Crystal, Space group, System, Method, Remark, Highest-frequency Γ mode without LO–TO splitting [1/cm], experiment
wurtzite ZnSe, P63mc, "-4.5% biaxial strain in the (10-10) plane, other dimensions held", PBEsol+D3(BJ), without LO-TO splitting, 270, "unstrained ZnSe (zinc blende, F-43m): highest zone-centre phonon = 205 cm⁻¹ (powder, 300 K, Raman scattering)"
Mo2GeSi3, "Amm2, no. 38", -, PBEsol, without LO-TO splitting, 409, -
HfO2, "Pmn2_1, no. 31", shear strain of +1.12% between the [100] and [010] directions, PBEsol, without LO-TO splitting, 681, unstrained HfO2 (P21/c): highest zone-centre phonon = 773 cm⁻¹ (Raman scattering)
Li2Ga2Se3Te, "C2, no. 5", "(010) biaxial strain, ε = +1%", r2SCAN, without LO-TO splitting, 333, -